formula & symmetry & case & method & remark & result & experiment \\
\hline
CdSnSeTe & P3m1 & on the lattice of CdZnSeTe & DFT-PBE & - & density of electronic states g(E) within roughly 0.2 eV on either side of the Fermi level 0.171 states/eV per atom; ⟨vF⟩ 4.666 10⁵ m/s & - \\
hexagonal LiLa2ZnGa2 & P-6m2 & - & DFT-PBE & - & density of electronic states g(E) within roughly 0.2 eV on either side of the Fermi level 1.228 states/eV per atom & - \\
fcc cobalt metal & - & - & r2SCAN+rVV10 & - & density of electronic states g(E) within roughly 0.2 eV on either side of the Fermi level 0.650 states/eV per atom; ⟨vF⟩ 5.401 10⁵ m/s; DOS spin polarization near EF -61.08 %; largest local spin magnetic moment μ_spin 1.886 μ_B & Co (cubic close-packed (fcc), nanocrystalline, Fm-3m): ordered moment = 1.8 μB (film, 21.6 nm, for Co, 300 K, SQUID magnetometry) \\
hexagonal HfNbN2 & P-6m2 & cell parameters taken from HfMoN2 & LAK & - & density of electronic states g(E) within roughly 0.2 eV on either side of the Fermi level 0.473 states/eV per atom; ⟨vF⟩ 5.654 10⁵ m/s & - \\
fluorite-type LuH2 & Fm-3m & - & WC & - & density of electronic states g(E) within roughly 0.2 eV on either side of the Fermi level 0.196 states/eV per atom; ⟨vF⟩ 7.106 10⁵ m/s & - \\
orthorhombic ordered Ta0.5Nb0.5As0.5P0.5 & Pmm2 & - & DFT-PBE & doubtful & density of electronic states g(E) within roughly 0.2 eV on either side of the Fermi level 0.105 states/eV per atom & - \\
ω-elemental tantalum & P6/mmm & - & PW91 & - & density of electronic states g(E) within roughly 0.2 eV on either side of the Fermi level 1.042 states/eV per atom; ⟨vF⟩ 4.693 10⁵ m/s; elastic constant C11 299.2 GPa; elastic constant C12 178.4 GPa; elastic constant C13 89.09 GPa; elastic constant C33 451.7 GPa & - \\
rhombohedral bismuth monotelluride (BiTe) & R-3m & - & DFT-PBE & - & density of electronic states g(E) within roughly 0.2 eV on either side of the Fermi level 0.644 states/eV per atom & - \\
hexagonal NaBa3N & P6_3/mmc & ε_biax = -3% in the (10-10) plane, all other strains zero & DFT (LDA) & - & density of electronic states g(E) within roughly 0.2 eV on either side of the Fermi level 0.635 states/eV per atom; energy difference ΔE with respect to the unstrained lattice 8.751 meV per atom; mean biaxial stress (tension positive) -1.353 GPa & - \\
trigonal Nb3MoCrN5 & P3m1 & under 9 GPa & DFT (LDA) & - & density of electronic states g(E) within roughly 0.2 eV on either side of the Fermi level 0.432 states/eV per atom & - \\
hexagonal vanadium(III) nitride (VN) & P6_3/mmc & -0.5% (0001) biaxial strain & DFT-PBE & - & density of electronic states g(E) within roughly 0.2 eV on either side of the Fermi level 0.372 states/eV per atom; ⟨vF⟩ 2.704 10⁵ m/s; energy difference ΔE with respect to the unstrained lattice 0.788 meV per atom; mean biaxial stress (tension positive) -3.627 GPa & - \\
orthorhombic SrNiOTe & Cmcm & - & r2SCAN+SOC & doubtful: the average over energy may be far from the value at the Fermi level itself, and can even change the other way & density of electronic states g(E) within roughly 0.2 eV on either side of the Fermi level 0.279 states/eV per atom & - \\
trigonal Cu3Mg & P-3m1 & under 2 GPa & DFT (LDA) & - & density of electronic states g(E) within roughly 0.2 eV on either side of the Fermi level 0.287 states/eV per atom; ⟨vF⟩ 9.721 10⁵ m/s & - \\
hexagonal tantalum(III) nitride (TaN) & P6_3/mmc & cell parameters taken from MoN & DFT-PBEsol & - & density of electronic states g(E) within roughly 0.2 eV on either side of the Fermi level 0.270 states/eV per atom & - \\
trigonal WVS3Se & P3m1 & - & DFT (LDA) & - & density of electronic states g(E) within roughly 0.2 eV on either side of the Fermi level 0.467 states/eV per atom; DOS spin polarization near EF -9.57 %; largest local spin magnetic moment μ_spin 0.388 μ_B & - \\
tetragonal Ni6InAs & P4/mmm & +1.2% (100) biaxial strain & DFT-PBEsol & doubtful & density of electronic states g(E) within roughly 0.2 eV on either side of the Fermi level 0.597 states/eV per atom & - \\
hexagonal TiMoN2 & P-6m2 & -1.2% strain applied along the [1-100] axis & DFT-PBEsol & - & density of electronic states g(E) within roughly 0.2 eV on either side of the Fermi level 0.580 states/eV per atom; ⟨vF⟩ 2.538 10⁵ m/s & - \\
trigonal TiNb2MoN4 & P-3m1 & - & DFT-PBEsol & - & density of electronic states g(E) within roughly 0.2 eV on either side of the Fermi level 0.409 states/eV per atom & - \\
orthorhombic ordered PtGe0.5Si0.5 & Pmn2_1 & +3% (001) biaxial strain & DFT-PBEsol & - & density of electronic states g(E) within roughly 0.2 eV on either side of the Fermi level 0.268 states/eV per atom & - \\
hexagonal ReWS4 & P-6m2 & cell parameters taken from TaWS4 & LDA (VWN) & - & density of electronic states g(E) within roughly 0.2 eV on either side of the Fermi level 0.571 states/eV per atom; DOS spin polarization near EF 5.13 %; largest local spin magnetic moment μ_spin 0.208 μ_B & - \\
trigonal TiMoSSe3 & P3m1 & cell parameters taken from TaMoSSe3 & rev-vdW-DF2 & doubtful & density of electronic states g(E) within roughly 0.2 eV on either side of the Fermi level 0.189 states/eV per atom & - \\
cubic Ni2CuSn & F-43m & under 4 GPa & DFT (LDA) & - & density of electronic states g(E) within roughly 0.2 eV on either side of the Fermi level 0.555 states/eV per atom; ⟨vF⟩ 6.177 10⁵ m/s & - \\
cubic tripotassium hexafluorocobaltate (K3CoF6) & Fm-3m & +3% (001) biaxial strain & DFT-PBEsol & - & density of electronic states g(E) within roughly 0.2 eV on either side of the Fermi level 0.704 states/eV per atom; DOS spin polarization near EF -99.99 %; largest local spin magnetic moment μ_spin 3.102 μ_B; energy difference ΔE with respect to the unstrained lattice 5.463 meV per atom; mean biaxial stress (tension positive) 2.281 GPa & - \\
TiVSe2Te2 & - & 2D sheet, under an in-plane biaxial strain of -1% & DFT (LDA) & - & density of electronic states g(E) within roughly 0.2 eV on either side of the Fermi level 0.726 states/eV per atom; DOS spin polarization near EF 24.65 %; largest local spin magnetic moment μ_spin 0.665 μ_B & - \\